Calculated properties

1. CaSi2B2O8 (Pnma): r²SCAN V/N 10.5 Å³ per atom; vs expt.: volume = 10.45 Å³/atom (298 K, diffraction)
2. Ag2In2Te3S (C2), Ag vacancy: HSE06 (0/-1) charge transition level above the VBM 0.04 eV, (0/-1) charge transition level below the CBM 1.02 eV
3. Zn2SeS (P-4m2), neutral Se vacancy, Se-rich: r²SCAN ΔE_f without atomic relaxation 4.55 eV, net magnetic moment change Δμ 0.0 μB
4. delta-tungstia, Cu interstitial (Cu(i)), in the growth environment that most promotes this defect: r2SCAN with HSE06 band edges (remark: further charges may be stable) formation energy for E_F in the middle of the band gap -0.89 eV
5. (101)-oriented BaMg2O3 surface (No. 71), terminated by half a layer of Ba over O, from the bulk band edges: HSE06 electron affinity -0.81 eV
6. (102)-oriented MgCd2ZnSe4 surface (No. 82), terminated by Se over MgCd2ZnSe3, from the bulk band edges: HSE06 VBM depth below vacuum 6.45 eV
7. Pb3SnTe4 (No. 221), neutral Te monovacancy (V(Te)), 3d position, fractional coordinates 0.5, 0, 0, Te-rich chemical potential: r2SCAN+rVV10 formation energy 2.26 eV
8. CsNdTe2 (R-3m), (10-14) surface, ending in Te over CsNd, from the bulk band edges: r2SCAN+rVV10 (remark: 4f levels left out) VBM depth below vacuum 4.53 eV
9. CsAs2Se3 (No. 62), I on the Se site (I(Se)), crystallographic site 4c, frac. coords. [0.09, 0.25, 0.59]: HSE06 (+1/0) charge transition level above the VBM 1.33 eV, (+1/0) charge transition level below the CBM 0.74 eV, (0/-1) charge transition level above the VBM 1.39 eV, (0/-1) charge transition level below the CBM 0.69 eV
10. (001)-oriented dirubidium tungstate surface (No. 12), terminated by O over O and Rb: r²SCAN surface energy 0.21 J/m²
11. (001)-oriented gadolinium orthoaluminate surface (No. 74), terminated by half a layer of O over O: r²SCAN computed E_g(surface) 3.90 eV
12. Cs2AgSbCl6 double perovskite (Fm-3m), (111) surface, ending in half a plane of Ag over CsCl3, from the bulk band edges: HSE06 electron affinity 3.25 eV
13. Sc5TiN6 (C2/m): r²SCAN shortest Ti–N distance 2.16 Å, shortest Sc–N distance 2.22 Å
14. ferruccite (NaBF4) (Cmcm), (100) surface, ending in F over NaBF2, from the bulk band edges: HSE06 VBM depth below vacuum 11.37 eV
15. (100)-oriented CsCl-type RuGa surface, terminated by half a layer of Ga over Ru: r²SCAN electron work function 4.60 eV
16. BaNiO2 (Cmcm), O vacancy: r2SCAN with HSE06 band edges (+1/0) charge transition level above the VBM 1.26 eV, (+1/0) charge transition level below the CBM 1.43 eV, (0/-1) charge transition level above the VBM 1.92 eV, (0/-1) charge transition level below the CBM 0.76 eV
17. Ba3SrS4 (P4/mmm), (001) surface, ending in SrS over BaS, from the bulk band edges: HSE06 VBM depth below vacuum 5.45 eV
18. PdSe2O5 (No. 15), Li interstitial (Li(i)): r2SCAN+rVV10 with HSE06 band edges (remark: further charges may be stable) (+1/0) charge transition level above the VBM 1.94 eV, (+1/0) charge transition level below the CBM 0.92 eV
19. (10-10)-oriented LaScGa2Al2 surface (No. 164), terminated by half a layer of LaSc over GaAl: r²SCAN electron work function 2.97 eV
20. Cu2CdSnTe3Se (Cm), (110) surface, ending in half a plane of Cd over Te: r2SCAN+rVV10 mean surface excess energy per unit area 0.54 J/m², average isotropic surface stress (positive = tensile) 0.0 N/m
21. (001)-oriented Sr2Ga2S5 surface (No. 61), terminated by half a layer of Sr over half a layer of Sr and S: r²SCAN vertical relaxation of surface strontium (negative towards the centre of the slab) -0.43 Å
22. BaSb2 (No. 11), neutral Sb monovacancy (V(Sb)), in the antimony-rich limit, 2e position at fractional coordinates 0.45, 0.25, 0.9: r2SCAN+rVV10 formation energy 0.72 eV
23. hafnium zirconate (No. 7), pair made of Y on the Hf site and Ga on the Hf site (Y(Hf)–Ga(Hf)), chemically ordered alloy: HSE06 (remark: the host may rearrange around Ga_Hf–Y_Hf(+1); the host may rearrange around Ga_Hf(+1)) pair binding energy for (Ga(Hf)–Y(Hf)) (q = +1) formed from Ga(Hf) (q = +1) + Y(Hf) (q = 0) (positive means attraction) 0.94 eV
24. (110)-oriented TbCu4In surface (No. 216), terminated by half a layer of Cu over TbCu2In: r²SCAN electron work function 4.14 eV
25. KLi2AsSe4 (No. 121), As-on-Li antisite (As(Li)): r2SCAN+rVV10 with HSE06 band edges (remark: further charges may be stable) number of singly occupied orbitals in the +2 charge state 0.00, number of singly occupied orbitals in the +1 charge state 1, number of singly occupied orbitals in the 0 charge state 0.00
26. alpha-tristrontium phosphate, H interstitial (H(i)): HSE06 (+1/-1) charge transition level above the VBM 4.85 eV, (+1/-1) charge transition level below the CBM 2.58 eV
27. (001)-oriented Ge(SeO3)2 surface (No. 14), terminated by O over Se: r²SCAN surface energy 0.70 J/m²
28. 2H-MoTe2 (P63/mmc), O on Te's site, in the growth that favours it most: r2SCAN+rVV10 with HSE06 band edges E_form at the VBM (q = -1) 2.41 eV
29. Ga4AlSb5 (No. 160), Ga monovacancy (V(Ga)), 3a position with (x, y, z) = (0, 0, 0): r2SCAN+rVV10 with HSE06 band edges (remark: further charges may be stable) (-2/-3) charge transition level above the VBM 0.71 eV, (-2/-3) charge transition level below the CBM 0.25 eV
30. Mg2InN (P63/mmc), (10-11) surface, ending in half a plane of N over In: r²SCAN vertical relaxation of surface nitrogen (negative towards the centre of the slab) -1.89 Å
31. Ba2CaPd3O6 (No. 69), Pd-on-Ca antisite (Pd(Ca)), in the growth environment that most promotes this defect: r2SCAN with HSE06 band edges formation energy for E_F in the middle of the band gap 1.47 eV
32. Ra2SrSe3 (No. 164), Se monovacancy (V(Se)), Wyckoff position 2d (1/3, 2/3, 0.85), most favorable growth conditions for the defect: r2SCAN+rVV10 with HSE06 band edges (remark: further charges may be stable) formation energy for E_F in the middle of the band gap -0.72 eV